Computed values

| crystal | space group | case | functional | result | measured |
|---|---|---|---|---|---|
| Pd2TeSeS2 | No. 7 | +3.6% strain applied along the [001] axis | r²SCAN | mean atomic volume 23.8 Å³ per atom | - |
| sodium bismuth disulfide | No. 123 | - | MACE-MPA-0 (machine-learned potential) | mean atomic volume 23.4 Å³ per atom | - |
| SiGe | P-6m2 | +0.8% biaxial strain in the (0001) plane | r²SCAN | wavenumber of the lowest-lying optical phonon at the Brillouin zone centre (negative if imaginary) 77.01 cm-1 | - |
| lithium indate | No. 166 | - | HSE06 | calculated bandgap energy 3.94 eV | LiInO2 (I41/amd): optical gap = 4.0 eV (from a Tauc plot, at an unstated temperature, by diffuse reflectance, on a powder) |
| WHfN2 | No. 187 | - | LDA | cell length a 2.900 Å; c lattice constant 5.804 Å; mass per unit volume 15.34 g/cc; mean nearest-neighbour distance 2.175 Å; minimum first-shell coordination distance d_min of Hf 2.303 Å; distance from Hf to its farthest first-shell neighbor 2.303 Å | - |
| rock-salt ZrN | Fm-3m | +1.5% uniaxial strain along [001], other dimensions held | MACE-MPA-0 (machine-learned potential) | wavenumber of the lowest-lying optical phonon at the Brillouin zone centre (negative if imaginary) 385.4 cm-1 | - |
| NiCo3Fe | No. 160 | - | r²SCAN | cell length a 2.490 Å; c lattice constant 30.67 Å; mass per unit volume 8.815 g/cc; mean nearest-neighbour distance 2.480 Å | - |
| ZrCu | No. 8 | biaxial ε∥ = -2%, (100) plane | PBE | distance from Zr to its farthest first-shell neighbor 3.404 Å | - |